First-principles data

Crystal & Symmetry & measured & Method & Remark & Result \\
\hline
monoclinic CaNiNpO$_6$ & C2/c, monoclinic & - & r2SCAN+U & - & occupation n_2p per O atom 4.7; barycentre of the filled part of the O 2p band referenced to the valence band edge E$_v$ -2.55 eV \\
Mn2Si(P2O7)2 & C2/c & - & r2SCAN+U & - & largest local spin moment inside an integration sphere 4.21 Bohr magnetons; mean spin-splitting energy over the uppermost 1 eV of the occupied bands 0.007 eV; average spin splitting in the lowest 1 eV of unoccupied states 0.009 eV; min E(other magnetic orders) − min E(altermagnetic orders) 0.0 meV per magnetic atom \\
tetragonal CsRb$_2$TaPo$_4$ & I-42m, tetragonal & - & r2SCAN+rVV10 & One compound that might be among its lowest competing phases, Ta21Po13 (structure by analogy, space group P6mm, with 136 atoms in its primitive cell), went uncalculated, so the energy above the hull may be too low & distance to the convex hull 24 meV atom⁻¹ \\
tetragonal Sr$_2$Ir$_3$PtSb$_4$ & P-4m2, tetragonal & - & r2SCAN meta-GGA & - & nearest-neighbour Ir–Sb distance 2.61 angstrom; nearest-neighbour Pt–Sb distance 2.68 angstrom; nearest-neighbour Sr–Ir distance 3.47 angstrom \\
Cs3KZn2Cl8 & P-3m1 & - & r2SCAN+rVV10 & - & ΔE(VB1–VB2) 0.00 eV \\
hexagonal Mg$_4$IrPtGe$_2$ & P-6m2, hexagonal & - & r2SCAN meta-GGA & metallic, and in good metals electrons carry most of the heat & K/G 1.67; v$_l$ 5.05 km/s; sound velocity v$_T$ (shear mode) 2.92 km/s; average acoustic velocity 3.24 km/s; T$_{Debye}$ 372 K; glass limit of κ$_{lat}$ 0.90 W m⁻¹ K⁻¹ \\
monoclinic Zn$_4$Ga$_3$Al & C2/m, monoclinic & - & r2SCAN meta-GGA & - & mean Bader charge on zinc atoms -0.16 e; mean Bader charge on gallium atoms -0.04 e; mean Bader charge on aluminum atoms 0.74 e \\
monoclinic Ba$_2$Ni$_3$O$_8$ & C2/m, monoclinic & - & r2SCAN+U & - & ⟨V$_{Bader}$⟩(Ba) 24.5 Å³; ⟨V$_{Bader}$⟩(Ni) 7.0 Å³; ⟨V$_{Bader}$⟩(O) 12.5 Å³ \\
hexagonal HoHS & P-6m2, hexagonal & - & r2SCAN meta-GGA & - & m$_h$* (ab plane) 0.19 m₀; hole effective mass along [001] 1.1 m₀ \\
orthorhombic Ba$_2$Cu$_5$Zn$_5$ & Pmmm, orthorhombic & - & r2SCAN meta-GGA & - & occupation n_5p per Ba atom 6.0; occupied Ba 5p band center relative to the Fermi level -13.46 eV; occupation n_3d per Cu atom 9.8; occupied Cu 3d band center relative to the Fermi level -3.03 eV; occupation n_3d per Zn atom 10; occupied Zn 3d band center relative to the Fermi level -7.46 eV \\
Ca2Pd3Bi2 & C2/m & - & r2SCAN meta-GGA & - & formation energy -0.66 eV per atom \\
spinel ZnCr$_2$Se$_4$ & - & saturation moment per atom 0.8571 μB (spinel, 2 K, magnetisation) & r2SCAN meta-GGA & - & J$_s$ 0.48 T \\